Stillinger-Weber (force field) predicts that Zn3Cd3SSe5 [P3m1] has a K_0 of 65 GPa.

PBE+D3(BJ) gives In4TeSeS2 [R3m] (+3.38% shear, axes [1-100] and [0001]) a mean NN distance of 2.649 angstrom, a d_min(In–first shell) of 2.574 angstrom and a d_max from In to its first coordination shell of 2.799 angstrom.

MACE-MPA-0 (machine-learned potential) gives GaTlPAs [Pmm2] ((001) in-plane biaxial strain of -1.5%) a mean atomic volume of 25.3 A^3/atom.

r2SCAN gives Ga2Ca [P63/mmc] (under an applied pressure of 0.5 GPa) a mean atomic volume of 20.8 A^3/atom.

LDA predicts that MoTiLi2O6 [R-3] (with the lattice vectors of Li2HfMoO6) has a lowest optical phonon frequency at Γ (imaginary shown as negative) of -237.3 1/cm and a direction-averaged optical dielectric constant of 8.293.

When unstrained LaCrGe3 (hexagonal BaNiO3-type, P63/mmc) is measured, the ordered moment is 1.22 μB (for Cr, neutron diffraction). PBE predicts that LaCrGe3 [P63/mmc] (-1.5% uniaxial strain along [11-20]) has a DOS within ~0.2 eV of E_F of 0.391 states/eV per atom, a spin polarisation in the vicinity of the Fermi level of -45.15 %, a maximum spin magnetic moment on a single atom of 1.559 Bohr magnetons, a strain energy E_s of 2.604 meV/atom and a tension-positive uniaxial stress of -2.755 GPa.

r2SCAN gives WVGe2Si2 [P4/mmm] ((001) in-plane biaxial strain of -2%) a lattice constant a of 3.168 angstrom, a lattice parameter c of 8.034 angstrom, a theoretical density of 8.983 g cm⁻³, a mean NN distance of 2.557 angstrom, a d_min(Ge–first shell) of 2.615 angstrom and a d_max from Ge to its first coordination shell of 2.804 angstrom.

PBEsol gives RuTiPb2O6 [I4/m] a DOS within ~0.2 eV of E_F of 0.584 states/eV per atom.

In experiments on FeCl3 (R-3) at ambient pressure, the density is 2.898 g/cm³ (298 K). PBEsol predicts that FeCl3 [Pm-3m] (under an applied pressure of 2 GPa) has a lattice constant a of 4.628 angstrom, a theoretical density of 2.717 g cm⁻³, a mean NN distance of 2.314 angstrom, a d_min(Cl–first shell) of 2.314 angstrom, a d_max from Cl to its first coordination shell of 2.314 angstrom and a volume strain ε_V of -3.547 %.

r2SCAN gives NiAg2 [Immm] (on the lattice of NiCu2) a DOS within ~0.2 eV of E_F of 0.351 states/eV per atom and an average v_F of 7.554 10⁵ m/s.

LDA predicts that B2NAs [P3m1] has a DOS within ~0.2 eV of E_F of 0.048 states/eV per atom.

r2SCAN gives Ti3SrBa2O9 [Cmmm] ((001) in-plane biaxial strain of +1%) (remark: doubtful) a m_h* (harmonic average over directions) of 1.207 m0.

PBE predicts that VZr2CN2 [P-3m1] (remark: doubtful) has a DOS within ~0.2 eV of E_F of 0.462 states/eV per atom, a ħω_p (directional average) of 4.045 eV, a ħω_p,ab of 4.084 eV, a ħω_p,c of 3.966 eV, a ρ × λ (directional average) of 13.82 10⁻¹⁶ Ω m² and a (ρλ)_ab of 12.19 10⁻¹⁶ Ω m².

PBE predicts that TaAlO4 [P-4m2] (with the lattice vectors of ScTaO4) has a mean NN distance of 1.955 angstrom and an average distance from the Al site to its 4 nearest neighbors of 1.963 angstrom.

PBE predicts that Ge9Si [Imm2] has a formation enthalpy of 0.01 eV/atom.

LDA predicts that Mo2S3Te [Imm2] (-1.6% uniaxial strain along [100]) (remark: doubtful: the gap is so narrow that the bands may be inverted) has a m_h* (harmonic average over directions) of 1.331 m0.

PBEsol gives a sheet of PbSc2Te4 a lowest optical phonon frequency at Γ (imaginary shown as negative) of 36.75 1/cm.

PBE predicts that Ag3Ca3P2As [P-6] has a K_0 of 65 GPa.

PBE predicts that vacancy-ordered double perovskite K2PtBr6 [Fm-3m] has a lowest optical phonon frequency at Γ (imaginary shown as negative) of -25.85 1/cm.

LDA predicts that Al2Ga2InP5 [Imm2] ((010) in-plane biaxial strain of -1.2%) has a mean atomic volume of 20.5 A^3/atom.

PBE predicts that Mo3WN4 [C2/m] has a mean atomic volume of 10.1 A^3/atom.

r2SCAN gives ZrPbO2Se [P4/mmm] (under an applied pressure of 3 GPa) a m_h* (harmonic average over directions) of 0.179 m0.

r2SCAN predicts that a 2D slab of WS2 has an ionization potential of 5.92 eV.

PBE gives B2 YCu a mean atomic volume of 21.1 A^3/atom.

BLYP predicts that Hf2CaBaO6 [P4/mmm] has an electron effective mass m* of 0.51 m0.

r2SCAN predicts that Al2Ti4CN [P-3m1] (remark: doubtful: it includes the strain energy of another functional's geometry) has a formation enthalpy of -1.06 eV/atom.

PBE+U gives AgFe4Mn3O12 [C2/m] a mean atomic volume of 10.7 A^3/atom.

PBEsol predicts that YLaO3 [P3m1] (under an applied pressure of 7.5 GPa) has a lowest optical phonon frequency at Γ (imaginary shown as negative) of 130.7 1/cm and a direction-averaged optical dielectric constant of 4.785.

In the lab, IrNa2O3 (C2/m) shows an ordered moment of 0.22 μB (single crystal, for Ir, single-crystal neutron diffraction). PBEsol gives honeycomb IrNa2O3 a DOS within ~0.4 eV of E_F of 0.484 states/eV per atom, a spin polarisation in the vicinity of the Fermi level of -38.61 % and a maximum spin magnetic moment on a single atom of 0.598 Bohr magnetons.

MACE-MPA-0 (machine-learned potential) predicts that WNiSi2 [P4/mmm] has a formation enthalpy of -0.18 eV/atom.

rev-vdW-DF2 gives Sn4C3Ge [P3m1] a theoretical density of 6.382 g cm⁻³, a mean NN distance of 2.262 angstrom, a lattice constant a of 3.703 angstrom, a lattice parameter c of 12.78 angstrom and an average distance from the Sn site to the atoms in its nearest-neighbour shell of 2.238 angstrom.

r2SCAN gives Sc2YN3 [P-3m1] a calculated VBM–CBM gap of 0.37 eV.